DFT results

At the HSE06@PBE level, ZrHfSrBaO6 [No. 47] shows a calculated electronic band gap of 5.26 eV.
At the MS2 level, W2NaK3O6 [No. 147] shows a calculated electronic band gap of 2.24 eV.
According to DFT-LDA, 2H-SnS2 (-3.6% [1-100] uniaxial strain) has a calculated electronic band gap of 0.88 eV. When unstrained SnS2 (hexagonal, P-3m1) is measured, the band gap is 2.3 eV.
At the PBEsol+U level, HfBi2NiO6 [No. 146] shows a calculated electronic band gap of 2.48 eV.
At the hybrid DFT (HSE06) level, AlLiO2 [No. 194] shows a calculated electronic band gap of 5.47 eV.
At the HSE06@PBE level, wurtzite AlSb ((10-10) plane strained biaxially by -0.75%) shows a calculated electronic band gap of 1.51 eV. Experiment gives unstrained AlSb (phase not stated) a band gap of 1.6 eV (indirect, approximate absorption edge, optical absorption).
At the DFT (PBE) level, AlNi [No. 194] shows a calculated electronic band gap of 0.00 eV. In experiments on AlNi (CsCl structure, Pm-3m), the band gap is 0 eV (metallic, no gap).
At the HSE06@PBE level, NbAlO4 [No. 2] shows a calculated electronic band gap of 4.71 eV.
According to DFT (PBEsol), ZnMg6O7 [No. 166] (uniaxial strain ∥ [11-20]: +2%, transverse dimensions constant) has a calculated electronic band gap of 3.32 eV.
According to DFT (PBEsol), Zn2CdO3 [No. 156] ((0001) plane strained biaxially by -1%) has a calculated electronic band gap of 0.00 eV.
At the DFT (PBE) level, SnHfZn2O6 [No. 146] (-1% [0001] uniaxial strain) shows a calculated electronic band gap of 2.52 eV.
According to PBE+SOC, an atomically thin sheet of VWS4 (+0.8% equibiaxial in-plane strain) has a calculated electronic band gap of 0.00 eV.
According to GW (G0W0@PBE), SnZrS2Se2 [No. 156] (+2% [1-100] uniaxial strain) has a calculated electronic band gap of 1.06 eV.
At the GLLB-SC level, BiAgCs2Cl6 double perovskite [No. 225] shows a calculated electronic band gap of 3.28 eV. Experiment gives it a band gap of 2.77 eV (elpasolite (double perovskite), powder, indirect).
At the hybrid DFT (HSE06) level, an atomically thin sheet of Sb2S3 shows a calculated electronic band gap of 1.12 eV.
At the DFT-LDA level, Zr2CaSrO6 [No. 44] (at 10 GPa) shows a calculated electronic band gap of 3.75 eV.
At the HSE06@PBE level, ordered In0.5Ga0.5S [No. 156] shows a calculated electronic band gap of 1.77 eV.
According to GW (G0W0@PBE), SnCO4 [No. 82] ((001) plane strained biaxially by -2.4%) has a calculated electronic band gap of 4.63 eV.
At the DFT-LDA level, Bi2AuAgBa2 [No. 187] (uniaxial strain ∥ [0001]: -3%, transverse dimensions constant) shows a calculated electronic band gap of 0.00 eV.
At the hybrid DFT (HSE06) level, Ti2ScKO6 [No. 25] shows a calculated electronic band gap of 4.62 eV.
According to HSE03, a sheet of Bi2Te3 (+2% biaxial strain in its plane) has a calculated electronic band gap of 1.12 eV.
At the hybrid DFT (HSE06) level, Ta2Al2Pb3BaO12 [No. 107] shows a calculated electronic band gap of 2.79 eV.
According to GW (G0W0@PBE), Ta2O5 [No. 65] ((100) plane strained biaxially by +2%) has a calculated electronic band gap of 3.34 eV. Experimentally, unstrained Ta2O5 (Amm2) has a band gap of 4.0 eV (powder, diffuse reflectance).
According to DFT (PBE), hexagonal La2O3 [No. 164] ((0001) plane strained biaxially by -0.5%) has a calculated electronic band gap of 3.86 eV. Experiment gives unstrained La2O3 (P-3m1) a band gap of 5.4 eV (single crystal, optical absorption edge).